Simulation summary

RbKTl2I4 (space group P2/m) was studied in r2SCAN+rVV10, where its V/N equals 44 Å^3/atom. Within r2SCAN+rVV10, BaSrAs3 (space group Cmmm) is found to have a V/N of 29 Å^3/atom. Within r2SCAN, AgCuHf4 (space group P4/mmm) is found to have a V/N of 19 Å^3/atom. MgCaCs2Sb2 (space group P-4m2) was studied in r2SCAN+rVV10, where its V/N equals 39 Å^3/atom. Zn10Pd2La (space group Fmmm) was studied in r2SCAN, where its V/N equals 16 Å^3/atom. Within r2SCAN+U, TcNiBa2O6 (space group R-3m) is found to have a V/N of 14 Å^3/atom. ZrTe2At2 (space group P-1) was studied in r2SCAN+rVV10, where its V/N equals 37 Å^3/atom. BaBiInBr6 (space group P-31c) was studied in r2SCAN+rVV10, where its V/N equals 39 Å^3/atom. V2CoRaNa2O8 (space group P-3) was studied in r2SCAN+U, where its V/N equals 14 Å^3/atom. Experiment gives C12H10N2 (Pc) a volume of 10.05 Å³/atom (223 K, diffraction). Within r2SCAN+rVV10, C12H10N2 (space group Pc) is found to have a V/N of 10 Å^3/atom. Within r2SCAN+rVV10, CuIn4AlSe8 (space group P-42m) is found to have a V/N of 27 Å^3/atom. Within r2SCAN, MoCoAs2 (space group P63/mmc) is found to have a V/N of 15 Å^3/atom. Within r2SCAN, NbTi2N3 (space group Immm) is found to have a V/N of 10 Å^3/atom. RhCoIO6 (space group P-31c) was studied in r2SCAN, where its V/N equals 11 Å^3/atom. Within r2SCAN, AlW6Si (space group Pm-3) is found to have a V/N of 15 Å^3/atom. Within r2SCAN, AlNi2Sc (space group P63/mmc) is found to have a V/N of 14 Å^3/atom. IrPt2O6 (space group C2/m) was studied in r2SCAN+rVV10, where its V/N equals 12 Å^3/atom. Hf3Pd4Bi2Sb2 (space group I-42m) was studied in r2SCAN, where its V/N equals 23 Å^3/atom. MnV3 (space group Cmcm) was studied in r2SCAN, where its V/N equals 13 Å^3/atom. AgLa2Si3 (space group Imm2) was studied in r2SCAN, where its V/N equals 23 Å^3/atom. Within r2SCAN, TiRb2F6 (space group P63mc) is found to have a V/N of 17 Å^3/atom. Within r2SCAN, Np2SrCsO7 (space group P4/mmm) is found to have a V/N of 18 Å^3/atom. Within r2SCAN, Pd9TaSc2 (space group P4/mmm) is found to have a V/N of 16 Å^3/atom. OsNb2B2 (space group P4/mnc) was studied in r2SCAN, where its V/N equals 12 Å^3/atom. Within r2SCAN, TlHgAlF6 (space group Imma) is found to have a V/N of 15 Å^3/atom. In2Ni9Zr (space group R-3m) was studied in r2SCAN, where its V/N equals 13 Å^3/atom. Within r2SCAN, CuPbF6 (space group P-1) is found to have a V/N of 14 Å^3/atom. Within r2SCAN+rVV10, Yb3SbIBr2 (space group P4/mmm) is found to have a V/N of 32 Å^3/atom. PtRhTi (space group P63/mmc) was studied in r2SCAN, where its V/N equals 15 Å^3/atom. Within r2SCAN, ZnV (space group P4/mmm) is found to have a V/N of 14 Å^3/atom. AlGa3Ag4 (space group C2/m) was studied in r2SCAN, where its V/N equals 17 Å^3/atom. GaIn2Rh2 (space group Immm) was studied in r2SCAN, where its V/N equals 18 Å^3/atom.